formula  symmetry  system  measured  theory  result
tetragonal Y2Ge2O7  -  -  -  hybrid DFT (HSE06)  calculated smallest direct band-gap energy E_g,dir 5.87 eV; density 5.02 g cm⁻³; ΔE vs. competing phases -42 meV per atom
Ta4Ga2C  Pbam  -  -  DFT (r2SCAN)  total magnetic moment per atom 0.00 μB per atom
Mg2Ga3S6  P1  -  -  derived from HSE06, and from the study of self-trapping (r2SCAN, with the carrier's self-interaction removed), with any spin-orbit correction  calculated band gap (including any spin-orbit correction) minus the self-trapped hole level depth 1.56 eV
monoclinic Er3Ru2GaGe2(1 0 0) surface  C2/m  -  -  RPBE  N adsorption energy (RPBE) -0.53 eV
monoclinic CsTi6SnBi3  C2/m  -  -  r2SCAN+rVV10  volume per atom 24.1 Å³ per atom
tetragonal Sc2Ge2O7  P41212  -  -  DFT (r2SCAN)  total magnetic moment per atom 0.00 μB per atom
tetragonal Cs2BaTa2O7  I4/mmm  -  -  r2SCAN+rVV10  density 7.49 g cm⁻³; cohesive energy 6.39 eV/atom
MgZn2O3  Cc  -  MgZn2O3 (alloy, P63mc): band gap = 3.99 eV (film, optical transmission)  hybrid DFT (HSE06)  calculated band gap 3.34 eV
triclinic MgAlBO4  P1  -  -  DFT (r2SCAN)  K_0 181 GPa
NaSb2F9  P3c1  -  -  r2SCAN+rVV10  E_f -2.64 eV/atom
orthorhombic ZnIn2TiN4  Pmn21  -  -  hybrid DFT (HSE06)  E_f -0.43 eV/atom
rhombohedral Sr3As2O6  R-3  -  -  DFT (r2SCAN)  total magnetic moment per atom 0.00 μB per atom
tetragonal SrPbTe2(1 0 1) surface  I41/amd  -  -  r2SCAN+rVV10  specific surface energy 0.50 J/m^2
tetragonal Mg5Tl2In12Si5As4P20  I-4  -  -  DFT (r2SCAN)  E_f -0.39 eV/atom
triclinic LiHgZn2BS5  P1  S-site P (P_S)  -  r2SCAN+rVV10, against HSE06's band edges  E_A − E_V 1.46 eV; energy separation between the deepest defect level and the nearest band edge 1.46 eV; photon energy at the acceptor emission maximum 1.33 eV; classical capture barrier height in the configuration coordinate diagram 0.96 eV
rhombohedral TiTaN3  R-3  -  -  DFT (r2SCAN)  total magnetic moment per atom 0.00 μB per atom
monoclinic AgBiP2S6  P21  -  -  r2SCAN+rVV10  K_0 35 GPa
La4Y2O9  C2/m  -  -  DFT (r2SCAN)  E_f -3.74 eV/atom
WMoAs4Te4  Pmma  -  -  DFT (r2SCAN)  hole effective mass in the heaviest direction 2.13 m_0; separation ΔE between the top valence band and the next lower band at the hole band edge 0.13 eV; minimum energy spacing between the highest and second-highest valence bands near the band edge 0.00 eV; abs(E_v↑ − E_v↓) 0.00 eV
rhombohedral Pt7GaO15F  R3  -  -  B3LYP  E_f -0.63 eV/atom
orthorhombic NaSr4CuSb2Te2  Pmmn  -  -  r2SCAN+rVV10  volume per atom 31.9 Å³ per atom
Pb2InTe2I  Cmcm  (041) surface  -  r2SCAN+rVV10  specific surface energy 0.27 J/m^2
orthorhombic V3Co2B4(1 0 1) surface  Immm  -  -  DFT (r2SCAN)  vacuum work function 4.80 eV
Sr16Ti15PoO48  R-3  -  -  hybrid DFT (HSE06)  E_f -3.16 eV/atom
orthorhombic ordered In0.5Ga0.5Te  Pbca  -  -  the study of doping limits (r2SCAN+rVV10, against HSE06's band edges)  p-type doping limit above the VBM -0.87 eV; n-type doping limit (E_CBM − E_F) -0.08 eV
Fe3Te4  C2/c  (110) surface  -  DFT (r2SCAN)  specific surface energy 0.27 J/m^2
Sr4Ti3GeO12  P4/m  -  -  DFT (r2SCAN)  shear modulus μ 117 GPa; Young's modulus 290 GPa
Cs2ZrTe3O12  P4332  -  -  DFT (r2SCAN)  volume per atom 15.5 Å³ per atom
tetragonal Li2FeO2  P42/nmc  -  -  r2SCAN+U  maximum magnetic moment on an individual atom 3.31 μ_B; volume magnetization μ_0M 0.00 T; energy change from FM to the most stable non-FM ordering -38 meV per magnetic atom
NiNb3F18  R-3  -  -  r2SCAN+rVV10  shear modulus μ 15 GPa; Young's modulus 37 GPa
Al2Si2O7  C2/c  F on O's site  -  r2SCAN, against HSE06's band edges  donor depth below E_c 1.90 eV; E_A − E_V 5.28 eV; depth of the deepest fluorine defect level 1.90 eV
triclinic Li3CuGa2Al2Ge8N16  P1  -  -  DFT (r2SCAN)  E_f -0.56 eV/atom